Mg5SSeTe3 (R3m) | MACE-MPA-0 (machine-learned potential) | volume 30.6 A^3/atom
Cu4NiZr (F-43m, no. 216) | DFT-PBEsol | volume 12.8 A^3/atom
zincblende GaP (F-43m, no. 216) | DFT-PBEsol | volume 20.1 A^3/atom; vs measured: volume 20.24 Å³/atom (diffraction)
Pd5Ge (R32) | DFT-PBEsol | volume 14.5 A^3/atom
CuNa2As (Cmcm, no. 63), uniaxial strain ε = -1% along [001] | SevenNet-l3i5 (machine-learned potential) | volume 21.2 A^3/atom
TiAuGa (F-43m), -3.6% biaxial strain in the (001) plane | DFT-PBEsol | volume 17.7 A^3/atom
AgScSe2 (P-3m1, no. 164) | DFT (LDA) | volume 20.0 A^3/atom
SrNi2Si (Pmmn) | PET-OMat-S (machine-learned potential) | volume 18.6 A^3/atom
Ni2B (I4/mcm, no. 140), -1% biaxial strain parallel to (001) | DFT-HSE06 | volume 8.4 A^3/atom; vs measured: unstrained Ni2B (I4/mcm): volume 8.82 Å³/atom (diffraction)
GaZn2Cu4Mg (P4/mmm, no. 123) | DFT-r2SCAN | volume 13.1 A^3/atom
RuSr2 (Fm-3m, no. 225) | DFT-HSE06 | volume 31.3 A^3/atom
Sc2GeTe4 (R-3m, no. 166) | DFT (LDA) | volume 28.6 A^3/atom
HfRh2Cu (P4/mmm) | DFT (LDA) | volume 14.0 A^3/atom
Ga2CuAgO4 (P-6m2, no. 187), at p = 4.5 GPa | DFT-HSE06 | volume 11.2 A^3/atom
In5AuBa (P4/mmm, no. 123) | DFT-HSE06 | volume 27.6 A^3/atom
SnCu4Sb (R-3m, no. 166) | DFT-PBEsol | volume 16.5 A^3/atom